First-principles data

Q: What does r2SCAN+rVV10 give for BaCd2P2 [P-3m1, no. 164]?
A: The calculated Eg is 1.14 eV.
As measured, BaCd2P2 (P-3m1) has a band gap of 1.46 eV (powder, photoluminescence).

Q: What does TASK give for sulfur(IV) oxide (SO2) [Aea2, no. 41]?
A: The calculated Eg is 3.10 eV.

Q: What does r2SCANh give for CsK3Ge9 [I4mm]?
A: The calculated Eg is 1.85 eV.

Q: What does HSE06 hybrid DFT give for NH4Lu2Be2F11 [P6_3, no. 173]?
A: The calculated Eg is 8.46 eV.

Q: What does GW (G0W0 from r2SCAN) give for α-silicon nitride?
A: The calculated Eg is 7.01 eV.
In the lab, it shows an optical gap of 5.6 eV (powder, diffuse reflectance edge).

Q: What does HSE06 hybrid DFT give for ZnS [Pbam]?
A: The calculated Eg is 3.45 eV.
In experiments on ZnS (β, zincblende, F-43m), the band gap is 3.84 eV.

Task: estimate the r2SCAN meta-GGA result for ThCr2Si2-type LaCo2Si2.
Answer: calculated Eg 0.00 eV

Q: What does r2SCAN+rVV10 give for Tl7CaCd12Te8F17 [Imm2, no. 44]?
A: The calculated Eg is 0.97 eV.

Q: What does DD-r2SCANH with spin-orbit coupling give for ordered inverse spinel magnesium orthostannate [P4_122, no. 91]?
A: The calculated Eg is 6.39 eV.

Task: estimate the r2SCAN meta-GGA result for Sr3Ta4O12 [Im-3].
Answer: calculated Eg 0.00 eV

Task: estimate the r2SCAN meta-GGA result for Hf4Os3Zn [R-3m, no. 166].
Answer: calculated Eg 0.00 eV

Task: estimate the r2SCAN meta-GGA result for V2Be3Si [P6_3/mmc, no. 194].
Answer: calculated Eg 0.00 eV

Task: estimate the r2SCAN meta-GGA result for Sc3MgO [P6_3/mmc, no. 194].
Answer: calculated Eg 0.00 eV

Q: What does r2SCAN meta-GGA give for antiperovskite Ca3SnO [Pm-3m, no. 221] (remark: without spin-orbit coupling)?
A: The calculated Eg is 0.14 eV.

Q: What does r2SCAN meta-GGA give for Sc5Ti3Mo2B14C3 [P3m1]?
A: The calculated Eg is 0.00 eV.

Task: estimate the r2SCAN meta-GGA result for Ta3Re3Si2B [P-62m, no. 189].
Answer: calculated Eg 0.00 eV